DFT results

crystal, symmetry, case, measured, theory, remark, result
gamma-LiBO2, -, -, -, "diffusion Monte Carlo on cohesion (with LDA's fixed nodes, against r2SCAN)", -, DMC correction to the cohesive energy 0.03 eV/atom
CsIO4, "Pnma, no. 62", -, -, "diffusion Monte Carlo on cohesion (with LDA's fixed nodes, against r2SCAN)", -, DMC correction to the cohesive energy -0.09 eV/atom
AlPO4, "Fddd, no. 70", -, AlPO4 (P3121): volume 12.89 Å³/atom (diffraction), r2SCAN+rVV10, -, atomic volume 20.6 Å3/atom
Cs2SbBr6, "Fm-3m, no. 225", -, -, HSEsol, -, magnetization M 0.00 μB per atom
lithium tin fluoride LiSnF3, "R3m, no. 160", compare: mixture, -, PBE against the same mixture, -, formation energy from competing phases (GGA-PBE) 12 meV/atom
Gd-Ir-Pt compound GdIr2Pt3, "P6/mmm, no. 191", -, -, DFT (r2SCAN), -, incompressibility 223 GPa
gallium aluminum sulfide Ga6Al2S9, "P3m1, no. 156", -, -, r2SCAN+rVV10, -, atomic volume 21.1 Å3/atom
RuOF3, C2, -, -, DFT (r2SCAN), -, magnetization M 0.00 μB per atom
LaBS3, "Pna2_1, no. 33", -, -, DFT-PBE, -, enthalpy of formation -1.34 eV/atom
Li-Pd compound Li3Pd, "Fm-3m, no. 225", compare: elements, volume 14.80 Å³/atom (diffraction), DFT-PBEsol, -, volume V from the PBE functional revised for solids (PBEsol) 14.19 Å3/atom; PBEsol formation enthalpy ΔH_f at 0 K -0.253 eV/atom
RbHP2O6, Cc, -, -, DFT (r2SCAN), -, magnetization M 0.00 μB per atom
cesium sodium gadolinium phosphide Cs2NaGdP2, "Ibam, no. 72", -, -, DFT (r2SCAN), -, largest local moment 7.02 μ_B; magnetic polarization J 0.40 T; magnetic energy difference ΔE = E_other − E_FM (lowest-energy other order) 0.0 meV per magnetic atom
Y-V-Fe compound YV4Fe8, "I4/mmm, no. 139", -, -, DFT-PBE, -, largest local moment 1.68 μ_B; magnetic polarization J 0.64 T; unsigned degree of spin polarisation at E_F 7 %
α-ThSiO4, -, -, -, PET-MAD, -, MLIP-predicted thermal pressure coefficient αK_T at 300 K 1.05 MPa/K
K2Cd(N3)4, "C2, no. 5", -, -, DFT (r2SCAN), -, ρ_calc 2.44 g/cm^3; energy above the convex hull of competing phases 220 meV/atom; atomisation energy per atom 3.91 eV/atom
LiLaSiS4, "Ama2, no. 40", -, -, DFT (r2SCAN), -, atomic volume 22.0 Å3/atom
Mn5Co8Ge3, R-3m, -, -, DFT (r2SCAN), -, atomic volume 11.5 Å3/atom
B2 TbZn, -, -, -, DFT-PBE, -, ρ_calc 8.10 g/cm^3; energy above the convex hull of competing phases -35 meV/atom; electronic DOS g(E_F) 1.42 per eV per atom
CsB2F7, "C2, no. 5", -, -, hybrid DFT (HSE06), -, theoretical energy band gap 9.93 eV
Hf2WO6, Cmmm, -, -, DFT (r2SCAN), -, enthalpy of formation -3.09 eV/atom
YAuZn, P63/mmc, -, -, DFT-PBE, -, atomic volume 20.9 Å3/atom
Zn2Ni7O10, C2/m, -, -, r2SCAN+U, the magnetic order is undecided, largest local moment 1.65 μ_B; magnetic polarization J 0.00 T; magnetic energy difference ΔE = E_other − E_FM (lowest-energy other order) -57 meV per magnetic atom
SrZrN2, R-3m, -, -, hybrid DFT (HSE06), -, theoretical lowest direct bandgap 1.73 eV
LaYGeI2, R3m, -, -, BEEF-vdW, -, enthalpy of formation -1.27 eV/atom
AuI, Pmma, no spin, "AuI (P42/ncm): cohesive energy 117.4 kcal/mol (298 K); AuI (tetragonal, P42/ncm): density 8.25 g/cm³", r2SCAN+rVV10, -, ρ_calc 6.61 g/cm^3; atomisation energy per atom 2.53 eV/atom
paraelectric SbSI, "Pnma, no. 62", -, volume 29.73 Å³/atom (diffraction), optB86b-vdW, -, atomic volume 31.0 Å3/atom
Hg2S2O6, "R-3, no. 148", -, -, DFT (r2SCAN), -, ρ_calc 4.88 g/cm^3; energy above the convex hull of competing phases 65 meV/atom; atomisation energy per atom 3.37 eV/atom
Gd-Pd-Ga compound GdPdGa2, "Cmcm, no. 63", -, -, DFT (r2SCAN), -, ρ_calc 8.99 g/cm^3; energy above the convex hull of competing phases -24 meV/atom; atomisation energy per atom 4.27 eV/atom; electronic DOS g(E_F) 0.42 per eV per atom
CsLiAuSCl, "Pnma, no. 62", -, -, hybrid DFT (HSE06), -, theoretical energy band gap 3.39 eV
cesium cobalt iron oxide Cs3Co2Fe2O8, "P1, no. 1", -, -, r2SCAN+U, -, enthalpy of formation -1.51 eV/atom
AcTeBr, "Pnma, no. 62", "gap: HSE06, wavelength: 589, thickness: 500", -, "r2SCAN+D4 with independent particles and HSE06's gap, where absorption reaches 1 per μm", -, absorption onset (α = 1 μm⁻¹) 2.55 eV
K5Nb(CN)8, "P31m, no. 157", -, -, DFT (r2SCAN), -, ρ_calc 1.77 g/cm^3; atomisation energy per atom 5.14 eV/atom